Simulation summary

When FeB2 (Pnma) (+1% biaxial strain in the (010) plane) is calculated with r2SCAN meta-GGA, the lattice parameter along the a axis is 4.840 Å, the lattice constant b is 4.763 Å, the c-axis length is 3.752 Å, the ρ is 5.948 g cm⁻³, the avg. NN distance r_NN is 1.828 Å and the shortest B–neighbor distance in the first coordination shell is 1.731 Å.
When Al2CoCu (#123) is calculated with DFT (PBE), the wavenumber of the lowest-lying optical phonon at the Brillouin zone centre (negative if imaginary) is 148.5 cm-1.
When Ni3Tl2S2 (R-3m) (+3% biaxial strain in the (10-10) plane) is calculated with PET-OMAD-S (machine-learned potential), the ΔE vs. the undeformed cell is 8.214 meV per atom and the average in-plane stress (tensile positive) is 2.424 GPa.
When Nb2Ru5Ta2Ti (#123) (biaxial ε_∥ = -1.5%, (001) plane) is calculated with DFT (PBE), the mean atomic volume is 15.5 Å^3/atom.
We ran HSE06 hybrid DFT on carbon (#227) and found that its computed direct band gap is 7.077 eV. When it is measured, the smallest direct gap is 7.3 eV (diamond).
We ran rev-vdW-DF2 on B3InN4 (#12) and found that its lattice parameter along the a axis is 13.41 Å, its lattice constant b is 2.629 Å, its c-axis length is 9.940 Å, its ρ is 3.976 g cm⁻³, its avg. NN distance r_NN is 1.531 Å and its conventional unit cell angle β is 104.3 deg.
We ran MACE-MPA-0 (machine-learned potential) on MgCu2ZnO4 (Pm) and found that its mean atomic volume is 12.0 Å^3/atom.
We ran DFT (PBE) on YAl3N4 (R-3m) and found that its mean atomic volume is 10.0 Å^3/atom.
We ran DFT (PBEsol) on Ag2PdSnO4 (I-4m2) and found that its lattice parameter along the a axis is 4.582 Å, its c-axis length is 9.638 Å, its ρ is 8.286 g cm⁻³ and its avg. NN distance r_NN is 2.120 Å.
When Al6CoCu4Ru (#10) is calculated with DFT (PBEsol), the lattice parameter along the a axis is 4.897 Å, the lattice constant b is 4.702 Å, the c-axis length is 7.057 Å, the ρ is 5.890 g cm⁻³, the avg. NN distance r_NN is 2.472 Å and the conventional unit cell angle β is 91.90 deg.
We ran SevenNet-l3i5 (machine-learned potential) on PtAuIn4 (R-3m) (+2.25% biaxial strain in the (0001) plane) and found that its mean atomic volume is 24.1 Å^3/atom.
We ran MACE-MPA-0 (machine-learned potential) on orthorhombic dimolybdenum carbide (+1% equibiaxial strain in (001), other strain components zero) and found that its ΔE vs. the undeformed cell is 5.265 meV per atom and its average in-plane stress (tensile positive) is 6.671 GPa.
When ScZr2C3 (I4/mmm) (+1.5% biaxial strain in the (110) plane) is calculated with DFT (PBE), the electronic DOS in a window of about ±0.2 eV centered on the Fermi energy is 0.330 states/eV per atom.
We ran PBEsol+D3(BJ) on indium arsenide (+2.4% equibiaxial strain in (111), other strain components zero) (remark: without LO-TO splitting) and found that its top zone-centre optical mode is 212 cm-1. Experimentally, unstrained InAs (zinc blende, F-43m) has a highest zone-centre phonon of 217.3 cm⁻¹ (300 K, Raman).
We ran optB88-vdW on NaNbO2 (R-3m) (remark: doubtful) and found that its average v_F is 3.681 10⁵ m/s.
When NiRuSn8 (#120) is calculated with DFT (PBEsol), the mean atomic volume is 22.3 Å^3/atom.
We ran WC on WC-type MoN (P-6m2) and found that its electronic DOS in a window of about ±0.2 eV centered on the Fermi energy is 0.535 states/eV per atom and its average v_F is 6.366 10⁵ m/s.
We ran r2SCAN meta-GGA on O5WZr (#107) and found that its computed direct band gap is 1.766 eV.
When In3AlP2As2 (R3m) is calculated with DFT (PBE), the harmonic mean of the directional hole effective masses is 0.085 m0.
When GeSb2Se4 (#166) is calculated with LDA (VWN), the electronic DOS in a window of about ±0.2 eV centered on the Fermi energy is 0.343 states/eV per atom.
We ran DFT (PBE) on Bi2GePb (#156) and found that its formation enthalpy is 0.18 eV/atom.
We ran PET-OMAD-S (machine-learned potential) on BrHf2PSi2 (#99) (remark: without LO-TO splitting) and found that its top zone-centre optical mode is 345 cm-1.
When silver (#63) is calculated with DFT (PBE), the ρ is 9.546 g cm⁻³, the avg. NN distance r_NN is 2.834 Å, the lattice parameter along the a axis is 2.834 Å, the lattice constant b is 9.192 Å, the c-axis length is 2.882 Å and the minimum Ag–neighbor distance d_min is 2.834 Å. In the lab, Ag (Fm-3m) shows a density of 10.5 g/cm³ (pure).
We ran DFT (PBE) on Sn2GeSi3N8 (C2) (-0.8% biaxial strain in the (001) plane) and found that its mean atomic volume is 11.6 Å^3/atom.